Computed values

compound, symmetry, functional, remark, result, measured
cubic perovskite barium iridate, -, RPBE, doubtful, magnetic moment per atom 0.18 μB/atom, "BaIrO3 (9-layer polytype, C2/m): saturation moment per atom 0.006 μB (5 K, magnetisation)"
CaYAl8, #65, PBE+U, -, calculated band gap 0.00 eV, -
MgCdScGa3O8, R3m, GGA-PBEsol, doubtful, harmonic average of the effective mass of holes over crystal directions 1.549 m_0, -
ordered Cd0.8Hg0.2Se, #119, Stillinger-Weber (force field), -, V/N 27.8 Å³ per atom, -